| formula | symmetry | case | experiment | functional | cell volume per atom [Å³ per atom] |
|---|---|---|---|---|---|
| rock-salt titanium carbide | - | - | volume = 10.13 Å³/atom (diffraction) | r2SCAN | 10.1 |
| Ag2SiS3 | Cc | -3% uniaxial strain along [010] | - | HISS | 21.2 |
| VRh2Sn | I4/mmm | - | volume = 15.04 Å³/atom (diffraction) | PET-OMat-S (machine-learned potential) | 15.4 |
| tetragonal Cs₃Ag₂Cl₂Br₃ | I4/mmm, no. 139 | - | - | r2SCAN | 37.4 |
| tetragonal Ta₅V | P4/mmm, no. 123 | -1.5% [110] uniaxial strain | - | HSE06 | 17.3 |
| tetragonal YIn₃ | I4/mmm, no. 139 | - | YIn3 (Pm-3m): volume = 24.33 Å³/atom (diffraction) | MACE-MPA-0 (machine-learned potential) | 25.5 |
| orthorhombic ordered Sn₀.₂₅Si₀.₇₅ | Cmcm, no. 63 | under biaxial strain of -1.5% in the (100) plane | - | SevenNet-l3i5 (machine-learned potential) | 23.3 |
| CsRbAgSb | P21/m | - | - | PBEsol | 38.3 |
| orthorhombic CsTe | Pbam, no. 55 | - | - | PET-OMAD-S (machine-learned potential) | 42.5 |
| BaAu2O2 | I41/amd | - | - | r2SCAN | 19.1 |
| TaNb3SbN3 | Cm | - | - | PBEsol | 14.1 |
| trigonal AgAlO₂ (silver aluminate) | P3m1, no. 156 | - | AgAlO2 (P63/mmc): volume = 11.09 Å³/atom (diffraction) | r2SCAN+D3(BJ) | 10.6 |
| monoclinic YScC | P2/m, no. 10 | +0.8% [010] uniaxial strain | - | HSE06 | 20.4 |
| cubic SrCaAgBi | F-43m, no. 216 | - | - | PET-OMAD-S (machine-learned potential) | 29.0 |
| tetragonal Nb₂Au | P4/nmm, no. 129 | - | - | MACE-MPA-0 (machine-learned potential) | 18.0 |
| triclinic ordered Mg₀.₅Zn₀.₅SiSb₁.₅P₀.₅ | P1, no. 1 | -1.6% [001] uniaxial strain | - | PET-MAD-S 1.6+D3(BJ) (machine-learned potential) | 25.6 |
| BaMoF6 | R-3m | - | - | WC | 14.9 |
| monoclinic InSbSeTe₂ | C2/m, no. 12 | - | - | PET-MAD-S 1.6+D3(BJ) (machine-learned potential) | 29.9 |
| orthorhombic TaW₂C₂ | Immm, no. 71 | - | - | SevenNet-l3i5 (machine-learned potential) | 12.2 |
| cinnabar-type HgSe | P3221 | +3% biaxial strain in the (11-20) plane | unstrained HgSe (F-43m): volume = 27.98 Å³/atom (diffraction) | r2SCAN+D3(BJ) | 27.5 |
| ZnAl2TiO6 | R3 | - | - | MACE-MPA-0 (machine-learned potential) | 9.6 |
| tetragonal KNbO₃ (potassium niobate) | P4mm, no. 99 | - | volume = 12.98 Å³/atom (diffraction) | optB88-vdW | 13.1 |
| BaSiF6 | R-3m | +2% uniaxial strain along [0001] | unstrained BaSiF6 (R-3m): volume = 13.08 Å³/atom (diffraction) | LDA | 12.3 |
| CdGa4Bi4Te | R3m | +3% biaxial strain in the (11-20) plane | - | r2SCAN | 34.0 |